First-principles data

| Formula | Space group | System | Method | Remark | Result | lab value |
|---|---|---|---|---|---|---|
| NbPdB | Pnma, no. 62 | - | r²SCAN | - | volume 12.6 Å³ per atom | - |
| Zn$_{8}$Te$_{7}$S | F$\bar{4}$3m, no. 216 | - | HSE | - | theoretical E$_{g}$ 1.69 eV | - |
| Cd$_{4}$OS$_{3}$ | Pmn2$_{1}$, no. 31 | (1 0 0) facet | r²SCAN | - | surface energy 0.49 J/m² | - |
| Zr$_{8}$Ga$_{4}$CN$_{3}$ | P$\bar{3}$m1, no. 164 | neutral V$_\text{N}$, N-rich | r²SCAN | - | defect formation enthalpy ΔH$_{f}$ 4.78 eV | - |
| Y$_{3}$Mg$_{2}$Pd$_{3}$ | Cmcm, no. 63 | (1 3 3) facet | r²SCAN | - | surface energy 1.10 J/m² | - |
| LaSnO | P4/nmm, no. 129 | no spin | r²SCAN | - | theoretical E$_{g}$ 0.00 eV | - |
| Mg2Cu | Fddd | (115) surface | r²SCAN | - | WF 3.89 eV | - |
| NdBiOS$_{2}$ | P4/nmm, no. 129 | - | vdW-DF3-opt2 | 4f moments left out | magnetic moment per atom 0.00 μB/atom | - |
| Cd2Si2AsP3 | C2 | - | r2SCAN+rVV10 | - | bulk modulus K 82 GPa | - |
| CoSb3C8N8H20F24 | P1 | - | r2SCAN+rVV10 | - | theoretical density 2.77 g/cc; decomposition energy (negative if stable) 219 meV per atom; E$_{coh}$ 4.02 eV/atom | - |
| Sc$_{5}$Zr$_{5}$Ga$_{6}$ | Amm2, no. 38 | (1 0 2) facet | r²SCAN | - | surface energy 1.74 J/m² | - |
| Pr2Al2Ge | Immm | (010) surface | the study of adsorption in HSE06 (starting from r2SCAN's structures) | - | adsorption energy E$_{ads}$ of O at the HSE06 level -2.475 eV | - |
| TiNbIr$_{2}$ | P4/mmm, no. 123 | - | r²SCAN | - | bulk modulus K 261 GPa | - |
| Cu$_{2}$CdSiTe$_{2}$S$_{2}$ | C2, no. 5 | neutral V$_\text{S}$, S-rich | r2SCAN+rVV10 | - | defect formation enthalpy ΔH$_{f}$ 2.72 eV | - |
| FeNi$_{2}$ | Immm, no. 71 | neutral V$_\text{Ni}$, Ni-rich | r²SCAN | - | defect formation enthalpy ΔH$_{f}$ 1.67 eV | - |
| Hf$_{2}$MoC$_{3}$ | P$\bar{3}$m1, no. 164 | single germanium impurity atom | r²SCAN | - | germanium heat of solution 1.93 eV; germanium solution energy E$_{sol}$ at saturation 2.15 eV; ΔV$_{rel}$(Ge) 13.8 Å3 | - |
| Ta$_{2}$MoRe | Fm$\bar{3}$m, no. 225 | - | r²SCAN | - | theoretical density 16.31 g/cc; decomposition energy (negative if stable) -16 meV per atom; E$_{coh}$ 7.66 eV/atom; density of states at the Fermi level 0.46 per eV per atom | - |
| orthorhombic Cu$_{2}$GeSe$_{3}$ | Imm2, no. 44 | - | r2SCAN, quasi-harmonic to first order | - | mean linear thermal expansion coefficient at 300 K from r2SCAN 11.2 ×10⁻⁶ K⁻¹; r²SCAN mean coefficient of linear thermal expansion (CLTE) between 300 and 1000 K 11.9 ×10⁻⁶ K⁻¹; r2SCAN Grüneisen parameter γ at 300 K 1.22; constant-volume thermal pressure coefficient at 300 K from the r2SCAN functional 2.23 MPa/K | linear thermal expansion coefficient = 8.4 10⁻⁶/K (300 K) |
| Ir$_{4}$Al | I4/m, no. 87 | - | r²SCAN | - | enthalpy of formation -0.33 eV/atom | - |
| Hg$_{5}$Se$_{4}$S | R3m, no. 160 | - | r2SCAN+rVV10 | - | bulk modulus K 55 GPa | - |
| Tl2Ca3Br8 | C2/m | - | r2SCAN+U, scaled to measurement | - | r²SCAN+U emission energy E$_{em}$ of Mn²⁺ 1.98 eV | - |
| CaYO$_{2}$(O$_{2}$) | Cm, no. 8 | - | r2SCAN+rVV10 | - | elastic shear modulus 23 GPa; Young's modulus E 64 GPa | - |
| AgGePS | Pca2$_{1}$, no. 29 | (0 1 0) facet | r²SCAN | - | ionization energy 5.50 eV | - |
| Pd$_{3}$P$_{2}$S$_{8}$ | P$\bar{3}$m1, no. 164 | - | r2SCAN+rVV10 | - | volume 22.8 Å³ per atom | volume = 22.54 Å³/atom (diffraction) |
| Sr$_{2}$LaGaO$_{5}$ | Pna2$_{1}$, no. 33 | - | r²SCAN | - | enthalpy of formation -3.00 eV/atom | - |
| Pd3Bi | Pmma | - | RPBE | - | E$_{ads}$(H) from RPBE -0.42 eV; E$_{ads}$(O) from RPBE 1.83 eV; RPBE adsorption energy difference E$_{ads}$(H) − E$_{ads}$(O) -2.25 eV | - |
| PdCr7N16 | P-6m2 | - | r²SCAN | the magnetic order is undecided | maximum atomic magnetic moment μ$_{max}$ 1.84 Bohr magnetons; magnetisation μ$_{0M}$ 0.10 T; magnitude of the spin polarisation of the Fermi-level density of states 16 % | - |
| pyrochlore Tb$_{2}$Zr$_{2}$O$_{7}$ | - | - | HSE | 4f levels left out | theoretical E$_{g}$ 4.44 eV | - |
| ThCu2Ga2 | P4/nmm | - | r²SCAN | - | area fraction of {001} facets in the Wulff shape 1.1 % | - |
| Mg$_{2}$Cd$_{3}$Se$_{5}$ | Cmc2$_{1}$, no. 36 | - | r2SCAN+rVV10 | - | volume 27.4 Å³ per atom | - |
| Sc4Ni3Si | Pmm2 | - | r²SCAN | - | enthalpy of formation -0.55 eV/atom | - |
| NaMnVO$_{4}$ | Pnma, no. 62 | - | r2SCAN+rVV10 | - | bulk modulus K 90 GPa | - |